Computed values

crystal	symmetry	case	method	electron affinity χ [eV]	observed
In3Ga2As5(100) surface	Imm2, #44	8.4 Å film	LDA	4.2	-
Sb2Te3	-	nanosheet	PBE+D3	4.3	-
zinc blende ZnSe(110) surface	-	4.0 Å film	PBEsol	3.4	electron affinity = 4.12 eV ((110) face, photoemission ionisation energy minus band gap)
InScS3(10-10) surface	P63/mmc, #194	14.4 Å film	rev-vdW-DF2	5.0	-